Computed values

Crystal, Symmetry, Case, Functional, Remark, Result, experiment
AgSc2In, Pmmm, -, GGA-PBEsol, -, mean atomic volume 20.5 Å³ per atom, -
MoPd2, Immm, on the lattice of TiPd2, HSE, -, DOS near EF (about ±0.2 eV) 0.532 states/eV per atom; average Fermi velocity 4.872 10⁵ m/s, -
LuCuNO, P4/mmm, -, r²SCAN+rVV10, -, formation enthalpy -1.48 eV per atom, -
Sr5CaO6, C2/m, -, r²SCAN, -, "minimum optical phonon frequency ω_min at the Γ point (imaginary modes negative) 112.7 cm-1; mean clamped-ion dielectric constant 3.524; n_avg (long-wavelength limit, mean over directions) 1.877", -
PtGaGe, F-43m, -, HISS, -, minimum optical phonon frequency ω_min at the Γ point (imaginary modes negative) 161.4 cm-1, -
NaAgGe2H6, Pm, -, GGA-PBEsol, -, hole effective mass (harmonic mean over directions) 0.688 m_0; arithmetic mean of the Voigt and Reuss shear moduli 6.30 GPa; Young's modulus E in the Hill approximation 16.05 GPa; Poisson's ratio (Voigt–Reuss–Hill average) 0.273; aggregate compressional wave velocity VP 2.438 km s⁻¹, -
1T-hafnium(IV) sulfide, P-3m1, uniaxial strain ∥ [11-20]: -4.5%, HSE06+D3(BJ), -, calculated bandgap energy 1.35 eV, "unstrained HfS2 (1T, CdI2-type, P-3m1): band gap = 1.99 eV (300 K, optical absorption)"
NbWSiP, Imm2, -, GGA-PBEsol, doubtful, electrical resistivity at 300 K 21.3 micro-ohm cm, -
Cu4S3O, I-42m, at 7.5 GPa, MS1, -, DOS near EF (about ±0.2 eV) 0.411 states/eV per atom, -
CaHgF4, P4/nmm, 2/2 SL, DFT-LDA, -, calculated bandgap energy 2.10 eV, -
Pb5Se3Te2, Immm, at 2 GPa, DFT-LDA, without LO-TO splitting, highest phonon wavenumber at q = 0 (without LO–TO splitting) 147 cm-1, -
Ba2CdH6, Fm-3m, -, HSE, -, "calculated direct gap Eg,dir 2.519 eV", -